r2SCAN meta-GGA predicts that monoclinic CuAcBaTlO5 [P2_1, no. 4] has an average volume per atom of 15.4 A^3/atom.
r2SCAN+U predicts that cubic Cr4AlLiO8 [F-43m, no. 216] (element: Li) has an energy above the convex hull with all lithium removed of 99 meV per atom.
DFT (PBE) gives hexagonal Nb2ZrB6 [P6/mmm, no. 191] a decomposition energy (negative if stable) of 6 meV per atom, an atomization energy per atom of 7.23 eV atom⁻¹ and a Fermi-level density of states of 0.26 per eV per atom.
DFT (PBE) predicts that rhombohedral BeSiO3 [R-3c, no. 167] has a crystallographic density D_x of 3.77 g/cc, a decomposition energy (negative if stable) of 288 meV per atom and an atomization energy per atom of 6.01 eV atom⁻¹.
DFT (PBE) gives orthorhombic SnAuNa [Pnma, no. 62] a crystallographic density D_x of 7.73 g/cc, a decomposition energy (negative if stable) of -60 meV per atom, an atomization energy per atom of 2.80 eV atom⁻¹ and a Fermi-level density of states of 0.26 per eV per atom.
Experiment gives Fe4ThP12 (Im-3) a volume of 13.96 Å³/atom (diffraction). r2SCAN, at 300 K with vibrations predicts that filled skutterudite Fe4ThP12 has a vibrationally corrected r²SCAN volume at 300 K of 13.98 A^3/atom.
DFT (PBE) predicts that beta-trisodium hexafluoroaluminate [Fm-3m, no. 225] has a computed bandgap energy of 5.88 eV.
HSE06 hybrid DFT gives monoclinic Tc2MoCsAs3 [P2_1/m, no. 11] a computed bandgap energy of 0.34 eV.
r2SCAN+rVV10 predicts that rhombohedral Bi2Au3K3 [R-3m, no. 166] has a computed direct band gap of 0.95 eV.
r2SCAN+rVV10 gives monoclinic Th2SrI6 [C2/m, no. 12] a total magnetic moment per atom of 0.00 Bohr magnetons per atom.
r2SCAN meta-GGA predicts that tetragonal TlPt6Ge [I-42m, no. 121] has a compression modulus of 203 GPa.
r2SCAN meta-GGA gives hexagonal Ni2Co3Ce [P6/mmm, no. 191] a shear modulus of 41 GPa and a Young's modulus E of 113 GPa.